Simulation summary

CdZnS2 (space group R3m) | PBEsol | lowest optical phonon at the zone centre (negative if imaginary): 52.17 cm⁻¹
SiGe5N8 (space group Pm, #6), +3% biaxial (001) strain at constant perpendicular cell length | r²SCAN | hole mass (harmonic mean over directions): 1.399 m_e | energy relative to the unstrained cell: 30.89 meV/atom | mean in-plane stress, positive in tension: 13.14 GPa
NbAl2SrO6 (space group R32, #155) | PBEsol | density of states within about 0.2 eV of the Fermi level: 0.495 states/eV per atom
PbBeSeS (space group Pmm2, #25), lattice parameters set to BeCdSeS values | LDA | density of states within about 0.2 eV of the Fermi level: 0.136 states/eV per atom
Ag | revPBE | volume: 18.4 Å³ per atom [expt.: volume 17.05 Å³/atom (293 K, diffraction)]
A15 Mo3Si (space group Pm-3n, #223) | LAK (remark: doubtful: it includes the strain energy of another functional's geometry) | energy of formation: -0.26 eV per atom [expt.: formation enthalpy -118.4 kJ/mol (298 K, thermochemical tables)]
SnTiBa2O6 (space group P4/mmm, #123), +2% biaxial (110) strain at constant perpendicular cell length | r²SCAN | energy relative to the unstrained cell: 11.75 meV/atom | mean in-plane stress, positive in tension: 7.111 GPa
ZrAlC2 (space group P4/mmm) | PET-OMat-S (machine-learned potential) | bulk modulus: 182 GPa
VInRb2F6 (space group P-1, #2) | PBE+U | energy of formation: -2.92 eV per atom
ZnO, biaxially strained by +1.5% in the (0001) plane | WC | volume: 12.0 Å³ per atom [expt.: unstrained ZnO (P63mc): volume 11.90 Å³/atom (293 K, diffraction)]
TiSiC2 (space group P6_3mc, #186) | r²SCAN | lowest optical phonon at the zone centre (negative if imaginary): 106.4 cm⁻¹
cerussite (PbCO3) (space group Pnma, #62), biaxially strained by +2% in the (001) plane | PBEsol | calculated smallest direct gap: 3.282 eV [expt.: unstrained PbCO3 (Pnma): band gap 4.4 eV]
MoWTe4 (space group P-6m2, #187) | rev-vdW-DF2 (remark: doubtful) | hole mass (harmonic mean over directions): 1.283 m_e
Al8Cu2PtRu (space group C2, #5), biaxially strained by +0.5% in the (001) plane | PBEsol | calculated band gap: 0.00 eV
Ag3Ni (space group P4/mmm, #123), uniaxially strained by -1.5% along [110] | EAM (force field) (remark: without LO-TO splitting) | top optical phonon: 207 cm⁻¹
TaAl2 (space group P6222) | r2SCAN+SOC | density of states within about 0.2 eV of the Fermi level: 0.594 states/eV per atom
MgI2 (space group R-3m, #166) | LDA | volume: 32.4 Å³ per atom [expt.: MgI2 (P-3m1): volume 34.18 Å³/atom (150 K, diffraction)]
MnSbSe2I (space group C2/m), spins alternating (001) planes | PBE | net moment: 0.00 μB per atom
Hf3CaBa2O9 (space group Amm2, #38), uniaxially strained by +2.4% along [100] | PBE (remark: doubtful) | hole mass (harmonic mean over directions): 1.335 m_e
c-BN, biaxially strained by -1.5% in the (111) plane | PBE | calculated smallest direct gap: 8.496 eV [expt.: BN (hexagonal (h-BN), P63/mmc): smallest direct gap 6.4 eV (film, 300 K, photocurrent spectroscopy)]
Sr2CP2Cl2 (space group C2/m), -2% biaxial strain in the (001) plane | GLLB-SC (remark: doubtful) | mean electron mass: 3.05 electron masses
GaIn3Se3S, atomically thin sheet, isotropic in-plane strain of -0.75% | PET-MAD-S 1.6 (machine-learned potential) | energy relative to the unstrained cell: 0.934 meV/atom | mean in-plane stress, positive in tension: -0.611 N/m
Ge2ZrTiO6 (space group P4/mmm, #123) | SevenNet-l3i5 (machine-learned potential) | energy of formation: -1.93 eV per atom
MoHfEuKO6 (space group F-43m, #216) | PBEsol | net moment: 0.68 μB per atom